Simulation summary

Within r²SCAN+rVV10, ordered Zr₀.₅Ti₀.₅Ni₃ (No. 65) is found to have an average volume per atom of 12.1 Å³/atom.

Within HSE, ordered In₀.₂₅Al₀.₇₅N (No. 6) (+1% biaxial strain in the (010) plane) is found to have a calculated minimum vertical band gap of 3.200 eV.

Within HSE, FrLuTe2 (P63/mmc) is found to have an E_f of -1.50 eV per atom.

BaPb2SrO4 (P4/mmm) was studied in HSE, where its m_h* (harmonic average over directions) equals 0.178 m0.

Within HSE, AlB₂P₃ (No. 156) is found to have a calculated minimum vertical band gap of 2.341 eV.

Within HSE, Al₂CaGe₂ (No. 164) is found to have a lowest optical-branch frequency at the BZ center (negative for an imaginary mode) of 87.68 cm⁻¹.

Within rVV10, PNO2F6 (C2/m) (at 3 GPa) is found to have a calculated bandgap of 3.56 eV.

ordered Sr₀.₅Ca₀.₅Mn₂Ge₂ (No. 65) was studied in GGA-PBEsol (remark: without LO-TO splitting), where its highest phonon wavenumber at q = 0 (without LO–TO splitting) equals 291 cm⁻¹.

CuO (No. 131) (-2.4% uniaxial strain along [100], other dimensions held) was studied in GGA-PBEsol (remark: without LO-TO splitting), where its highest phonon wavenumber at q = 0 (without LO–TO splitting) equals 554 cm⁻¹. As measured, unstrained CuO (monoclinic (tenorite), C2/c) has a highest zone-centre phonon of 625 cm⁻¹ (powder, 300 K, Raman spectroscopy).

Within vdW-DF2, Li2PtGa (F-43m) is found to have an average volume per atom of 15.1 Å³/atom. Measurements on it find a volume of 13.97 Å³/atom (diffraction).

Al5As2Sb3 (R3m) was studied in MACE-MPA-0 (machine-learned potential), where its elastic constant C44 equals 23.82 GPa, its isotropic Poisson ratio (VRH) equals 0.301, its empirically estimated Vickers hardness equals 4.039 GPa, its polycrystalline longitudinal elastic wave velocity v_l equals 4.851 km s⁻¹, its transverse sound velocity v_t of the polycrystalline aggregate equals 2.590 km s⁻¹ and its θ_D^el equals 286.9 K.

Within GGA-PBEsol, ordered SnSe₀.₅Te₀.₅ (No. 25) (remark: without LO-TO splitting) is found to have a highest phonon wavenumber at q = 0 (without LO–TO splitting) of 96 cm⁻¹.